Calculated properties

formula  symmetry  case  functional  remark  result  experiment
ScGe<sub>2</sub>  Cmcm  +1% (001) biaxial strain  HSE  -  calculated bandgap 0.0 eV  unstrained ScGe2 (Cmcm): band gap = 0 eV (a metal, no gap)
AlTaB  Cmcm  in the unit cell of MoAlB  HSE  -  mean density of states in a window of roughly ±0.2 eV centred on E<sub>F</sub> 0.257 states/eV per atom  -
Al<sub>5</sub>Ga<sub>2</sub>As<sub>5</sub>P<sub>2</sub>  R3m  -  GGA-PBEsol  -  harmonic mean of the directional hole effective masses 0.240 mₑ; G<sub>VRH</sub> 42.33 GPa; polycrystalline Young's modulus (Hill) 106.9 GPa; elastic tensor component C<sub>11</sub> 138.9 GPa; elastic tensor component C<sub>12</sub> 46.41 GPa  -
Cd2GeSiN4  I-4  on the lattice of Zn2GeSiN4  r²SCAN  -  static relative permittivity 9  -
ReBa<sub>2</sub>H<sub>7</sub>  Cm  +1.6% (001) biaxial strain, out-of-plane dimension fixed  vdW-DF3-opt2  -  E(ε) − E(0) 2.011 meV atom⁻¹; mean biaxial stress (tension positive) 1.478 GPa  -
Pb<sub>3</sub>SeTe<sub>2</sub>  Immm  -  LDA  -  atomic volume 31 Å³/atom  -
VN  P-62m  -  HSE  -  E<sub>f</sub> -1.1 eV atom⁻¹  VN (Fm-3m): formation enthalpy = -217.2 kJ/mol (298 K)
Al<sub>4</sub>InSbAs<sub>4</sub>  Imm2  +1.5% (001) biaxial strain, out-of-plane dimension fixed  r2SCAN+D3(BJ)-ATM  -  calculated lowest direct bandgap 1.260 eV  -
Sc4Se3SCl4  Fmm2  -1% biaxial strain in the (001) plane  rVV10  without LO-TO splitting  highest optical phonon frequency at Γ 318 cm⁻¹  -
TiS  P63/mmc  -2.4% biaxial strain in the (10-10) plane, other dimensions held  GGA-PBEsol  -  minimum optical phonon frequency ω<sub>min</sub> at the Γ point (imaginary modes negative) 276.8 cm⁻¹  -
ZrY<sub>2</sub>P<sub>3</sub>  I4/mmm  -  WC  -  mean density of states in a window of roughly ±0.2 eV centred on E<sub>F</sub> 0.270 states/eV per atom  -
RbCs2TeH  P4/mmm  -  GGA-PBEsol  -  G<sub>VRH</sub> 9.61 GPa; polycrystalline Young's modulus (Hill) 23.26 GPa; elastic tensor component C<sub>11</sub> 31.88 GPa; elastic tensor component C<sub>12</sub> 1.40 GPa; elastic tensor component C<sub>13</sub> 6.19 GPa  -
Mg2ScPd3  P4/mmm  -  LDA  -  mean density of states in a window of roughly ±0.2 eV centred on E<sub>F</sub> 0.454 states/eV per atom  -
ScNaTe2  P-3m1  -  GGA-PBEsol  -  Debye temperature (elastic) 228.8 K  -
NaBiTi2O6  Pmm2  -  vdW-DF  doubtful: it includes the strain energy of another functional's geometry  E<sub>f</sub> -2.7 eV atom⁻¹  -
AlCuBe<sub>2</sub>Te<sub>4</sub>  I-42m  -  vdW-DF2  -  minimum optical phonon frequency ω<sub>min</sub> at the Γ point (imaginary modes negative) 71.83 cm⁻¹  -